Computed values

At the vdW-DF3-opt1 level, O2 Zr1 (No. 12) shows a calculated minimum vertical band gap of 4.471 eV. In experiments on O2 Zr1 (monoclinic, P21/c), the smallest direct gap is 5.3 eV (electron energy loss spectroscopy).
At the sX-LDA level, the (110) face of S2 Sn1 (No. 122) (film thickness 6.1 Å) shows a calculated minimum vertical band gap of 1.740 eV. In the lab, bulk S2 Sn1 (CdI2 type (C6), P-3m1) shows a smallest direct gap of 2.88 eV (direct transition, optical absorption).
According to SCAN+rVV10, Cd3 Mg1 S1 Te3 (No. 160) has a calculated minimum vertical band gap of 0.783 eV.
At the GGA-PBEsol level, the (11-20) face of Cd1 Hg1 S1 Se1 (No. 156) (film thickness 6.3 Å) shows a calculated minimum vertical band gap of 1.500 eV.
At the HSE12s level, Ba1 C1 I1 N1 O1 (No. 62) shows a calculated minimum vertical band gap of 5.639 eV.
According to HSE06+D3, a sheet of InSiTe3 (P-31m) (1 layer) has a calculated minimum vertical band gap of 1.538 eV and a hole conductivity effective mass (directional harmonic mean) of 0.326 m₀.
At the GGA-PBEsol level, the (0001) surface of hexagonal LaBr3 (P63/m) (6.7 Å film) shows a calculated minimum vertical band gap of 2.916 eV. In experiments on bulk LaBr3 (P63/m), the optical gap is 5.4 eV (10 K, synchrotron luminescence excitation spectra).
At the r²SCAN level, the (100) surface of Cs2ZnSnTe4 (I-42m) (9.0 Å film) shows a calculated minimum vertical band gap of 1.690 eV.
According to HSE, the (100) surface of Cu2InGaSe2Te2 (C2) (11.8 Å film) has a calculated minimum vertical band gap of 1.794 eV.
At the HSE level, the (100) face of As4 Hg2 Si1 Sn1 (No. 82) (film thickness 15.0 Å) shows a calculated minimum vertical band gap of 1.063 eV.
According to HSE, the (100) face of Pb3 Se1 Sn2 Te4 (No. 139) (film thickness 8.9 Å) has a calculated minimum vertical band gap of 0.943 eV.
At the HISS level, Hg3 S1 Te2 (No. 36) shows a calculated minimum vertical band gap of 0.409 eV.
According to HSE, the (010) face of Ga2 In3 P4 Sb1 (No. 8) (film thickness 4.1 Å) has a calculated minimum vertical band gap of 2.392 eV.
At the r2SCAN+D3(BJ)-ATM level, the (010) face of O1 Sn1 (No. 19) (film thickness 8.2 Å) shows a calculated minimum vertical band gap of 1.894 eV. Experimentally, bulk O1 Sn1 (P4/nmm) has a smallest direct gap of 2.27 eV.
According to HSE, Al1 As3 Ga1 In1 (No. 156) has a calculated minimum vertical band gap of 0.985 eV.
At the HSE level, the (11-20) face of H1 In1 K1 Sb1 (No. 160) (film thickness 6.8 Å) shows a calculated minimum vertical band gap of 1.232 eV.
At the MS0 level, Bi2 S1 Se2 (No. 62) shows a calculated minimum vertical band gap of 1.294 eV.
At the HSE level, a (100) surface slab of Be1 Si1 Te4 Tl2 (roughly 8 angstroms thick, using the ordered phase's crystallographic axes, outermost tellurium atoms replaced by sulfur) shows a calculated minimum vertical band gap of 1.423 eV.
At the HSE level, Cd2Zn3Se5 (R3m) shows a calculated minimum vertical band gap of 1.734 eV.
According to HISS, the (10-11) face of A-type Y2O3 (No. 164) (film thickness 22.1 Å) has a calculated minimum vertical band gap of 1.840 eV. Experiment gives bulk Y2O3 (Ia-3) a band gap of 5.6 eV (approximate value).
At the SCAN level, the (101) face of Pt1 Se1 (No. 84) (film thickness 9.6 Å) shows a calculated minimum vertical band gap of 0.484 eV.
According to HSE, BeCN2 (I-42d) has a calculated minimum vertical band gap of 5.922 eV.
According to LDA, Ag1 Cl1 (No. 136) has a calculated minimum vertical band gap of 0.954 eV. When Ag1 Cl1 (phase not stated) is measured, the smallest direct gap is 5.46 eV (4.2 K, exciton peak plus binding energy, optical absorption).
According to vdW-DF3-opt2, the (010) face of Al3 B1 N1 P3 (No. 8) (film thickness 8.7 Å) has a calculated minimum vertical band gap of 0.890 eV.
At the GGA-PBEsol level, the (100) face of Ag3 P1 Te4 (No. 31) (film thickness 17.3 Å) shows a calculated minimum vertical band gap of 0.483 eV.
According to HSE, the (100) face of Al4 Ga1 P1 Sb4 (No. 44) (film thickness 6.4 Å) has a calculated minimum vertical band gap of 0.866 eV.
At the vdW-DF3-opt1 level, a sheet of In2PbF4 (I4/mmm) (1 layer) shows a calculated minimum vertical band gap of 3.121 eV.
According to HSE06+D3, a two-dimensional crystal of As1 Nb1 O4 (No. 2) (1 layer thick) has a calculated minimum vertical band gap of 4.558 eV.
According to r2SCAN+SOC, the (010) face of Ag2 Hg1 Se3 Si1 Te1 (No. 8) (film thickness 8.3 Å) has a calculated minimum vertical band gap of 1.568 eV.
At the LDA level, La1 O3 Sc1 (No. 11) shows a calculated minimum vertical band gap of 3.841 eV. As measured, La1 O3 Sc1 (Pnma) has a band gap of 6.0 eV (onset of optical conductivity).
According to r2SCAN+SOC, the (100) face of As5 Sc1 Y4 (No. 87) (film thickness 9.0 Å) has a calculated minimum vertical band gap of 0.549 eV.
According to mBEEF, a two-dimensional crystal of Ag1 In1 P2 Se6 (No. 163) (thickness of 2 layers) has a calculated minimum vertical band gap of 1.526 eV.